Calculated properties

Ir4Pt5 [I4/mmm], (100) surface, 8.2 Å film by DFT (PBEsol) -> E_vac − E_F 5.26 eV
Hf3NbCN2 [Imm2], (010) surface, film thickness 11.3 Å by HSE06 hybrid DFT -> average DOS within approximately ±0.2 eV of the Fermi level 0.375 states/eV per atom
Cd2SnS2Se [P3m1], (11-20) surface, film thickness 5.9 Å by DFT (PBEsol) -> E_surf 0.61 J m⁻²
Ta5GaB2 [Fmmm], C_B defect, 1 of 8 replaced by rMS-RPBEl -> average DOS within approximately ±0.4 eV of the Fermi level 0.432 states/eV per atom
ordered Mg1.5Zn0.5VO4 [R-3m] by PBEsol+DMFT -> largest persistent d-electron local moment in the paramagnet 0.974 Bohr magnetons, highest instantaneous on-site magnetic moment of the d electrons 1.532 Bohr magnetons
Ge-III, (100) surface, H-capped slab of thickness 5.9 Å by r2SCAN meta-GGA -> slab thickness between the outermost non-H nuclei 5.002 angstrom, d_min (non-H atoms only) 2.448 angstrom
ordered GaSe0.625S0.375 [P3m1], Zn_Ga defect (site 2 of 8), 1 of 24 replaced by Hartree-Fock -> highest spin moment of any atom 0.167 Bohr magnetons
Ta3W4Cr [P4/mmm], (110) surface, film thickness 4.5 Å by HSE06 hybrid DFT -> theoretical band gap 0.00 eV
CrCo5Ga4 [P4/mmm], (110) surface, 4.0 Å film by DFT (PBEsol) -> average DOS within approximately ±0.2 eV of the Fermi level 1.064 states/eV per atom, spin polarisation near the Fermi level -47.89 %, highest spin moment of any atom 1.239 Bohr magnetons
Cs2NbBr2I4 [C2/m], (110) surface, film thickness 20.4 Å by r2SCAN meta-GGA -> E_vac − E_F 3.79 eV
Cs2ZnSnSe4 [I-42m] by HSE06 hybrid DFT -> enthalpy of formation -0.95 eV per atom
Cu3AsS4 [P-43m], P_As defect, 1 of 4 replaced by HSE06 hybrid DFT (remark: doubtful: it includes the strain energy of another functional's geometry) -> energy of substitution -0.75 eV
ordered AgGa0.5Al0.5O2 [I-4], Zn_Ga defect, 1 of 4 replaced by r2SCAN meta-GGA -> energy of substitution 2.76 eV
Cs2KIrBr6 [Fm-3m] by HSE06 hybrid DFT -> theoretical widest gap in the density of states around E_F 3.040 eV, theoretical HOMO-LUMO gap 3.040 eV
L12 TiPd3, W_Ti defect, 1 of 8 replaced by DFT (PBEsol) -> energy of substitution 3.31 eV
stibnite (Sb2S3) by GLLB-SC -> theoretical lowest direct bandgap 2.312 eV [experiment: smallest direct gap = 1.72 eV (single crystal, optical absorption)]
HgGa2Po4 [I-42m] by r2SCAN meta-GGA -> enthalpy of formation -0.20 eV per atom
MgY4Rh5 [P4/mmm], neutral Rh vacancy (site 1 of 3), 40-atom cell by DFT (PBEsol) -> average DOS within approximately ±0.4 eV of the Fermi level 0.466 states/eV per atom
BaCuAs [P63/mmc], neutral As-on-Cu antisite, 24-atom cell by HSE12s -> average DOS within approximately ±0.4 eV of the Fermi level 0.108 states/eV per atom
K2PdF6 [P-3m1], Cu substituting for Pd, 1 in 6 by DFT (PBEsol) -> energy of substitution 1.45 eV
LaI3 [Cmcm], sheet, 2 layers by HSE06+D3(BJ) -> theoretical band gap 2.87 eV [experiment: bulk LaI3 (Cmcm): band gap = 3.3 eV]
Ti6VMoC4 [R3m], neutral Vac_Ti defect (site 1 of 2), 24-atom supercell, referenced to the pure elements by DFT-LDA (remark: doubtful: it includes the strain energy of another functional's geometry) -> ΔE_f 4.69 eV
Si3CGe2 [C2221], B_C defect, 1 of 4 replaced by r2SCAN+rVV10 -> energy of substitution 0.06 eV
laurionite-type SrHOI, (010) surface, film thickness 10.5 Å by r2SCAN+D3(BJ) -> electron affinity 1.37 eV
NbSeTe [R3m], two-dimensional structure, 2-layer-thick film by HSE06+D3(BJ) -> average DOS within approximately ±0.2 eV of the Fermi level 0.805 states/eV per atom
NbMo [P4/nmm], (100) surface, film thickness 9.0 Å by DFT (PBEsol) (remark: doubtful) -> average DOS within approximately ±0.2 eV of the Fermi level 0.921 states/eV per atom
La2Zn3AlGe4 [P-4m2] by HISS (remark: doubtful) -> average DOS within approximately ±0.4 eV of the Fermi level 0.275 states/eV per atom
Hf2PtS4Se2 [P3m1], neutral Pt-on-Hf antisite (next to 6 S), 36-atom cell, from the pure elements by r2SCAN+D3(BJ) -> ΔE_f 5.14 eV
YNiGe2 [Cmcm] by HSE03 -> theoretical band gap 0.00 eV
Ba4Ag2N [P21/m], (010) surface, film thickness 7.7 Å by PET-OMAD-S (machine-learned potential) (remark: doubtful: the cells may differ in a second way, such as a distortion that only some of them made, so their differences needn't come from the stated change) -> E_surf 0.10 J m⁻²
Cs2SiH6 [P-3m1] by DFT (PBEsol) -> enthalpy of formation -0.24 eV per atom
BaPt2Ga2 [P4/nmm], (100) surface, film thickness 4.4 Å by MACE-MPA-0 (machine-learned potential) -> E_surf 0.64 J m⁻²